Simulation summary

With HSE06 hybrid DFT, we obtain for Mg2CdO3 (space group C2/m) a theoretical least direct gap of 4.13 eV and a theoretical band gap with spin-orbit coupling of 3.64 eV.
With HSE06 hybrid DFT, we obtain for orthorhombic CsAlSb4 (space group Pnma, orthorhombic) a theoretical least direct gap of 0.89 eV, a theoretical band gap with spin-orbit coupling of 0.79 eV, a density of 4.91 g/cm³ and an energy above competing phases of -27 meV/atom.
With HSE06 hybrid DFT, we obtain for defect chalcopyrite CdGa2Se4 a theoretical least direct gap of 2.44 eV and a theoretical band gap with spin-orbit coupling of 2.29 eV. As measured, CdGa2Se4 (I-4) has a smallest direct gap of 2.41 eV (optical absorption) and a band gap of 2.43 eV (single crystal, photoelectric measurements).
Calculations on orthorhombic Ce2HfO5 (space group Pnma, orthorhombic) with HSE06 hybrid DFT yield a theoretical least direct gap of 3.11 eV and a theoretical band gap with spin-orbit coupling of 3.06 eV.
Calculations on tetragonal Si (space group P42/ncm, tetragonal) with HSE06 hybrid DFT yield a theoretical least direct gap of 2.27 eV. Experimentally, Si (Fd-3m) has a smallest direct gap of 3.37 eV (0 K, at Gamma point).
Calculations on monoclinic CsBa2La4Al3Ti2Ta2O22 (space group P21/c, monoclinic) with HSE06 hybrid DFT yield a theoretical least direct gap of 2.71 eV.
Calculations on YAsP4 (space group P21/m) with HSE06 hybrid DFT yield a theoretical least direct gap of 1.27 eV and a theoretical band gap with spin-orbit coupling of 0.78 eV.
With HSE06 hybrid DFT, we obtain for Sr2PtO3 (space group Imm2) a theoretical least direct gap of 2.50 eV and a theoretical band gap with spin-orbit coupling of 2.31 eV.
Calculations on triclinic Li2MgMo6Se8 (space group P1, triclinic) with HSE06 hybrid DFT yield a theoretical least direct gap of 2.12 eV and a theoretical band gap with spin-orbit coupling of 2.00 eV.
With HSE06 hybrid DFT, we obtain for tetragonal Ga2GeTe (space group I-42d, tetragonal) a theoretical least direct gap of 1.13 eV and a theoretical band gap with spin-orbit coupling of 0.94 eV.
With HSE06 hybrid DFT, we obtain for rhombohedral ZnInSbTe (space group R3m, rhombohedral) a theoretical least direct gap of 1.02 eV.
With HSE06 hybrid DFT, we obtain for Li2CdGeSe4 (space group Pmn21) a theoretical least direct gap of 2.51 eV and a theoretical band gap with spin-orbit coupling of 2.40 eV. In the lab, Li2CdGeSe4 (Pna21) shows a band gap of 2.5 eV (powder, diffuse reflectance). In the lab, Li2CdGeSe4 (orthorhombic) shows a band gap of 2.5 eV.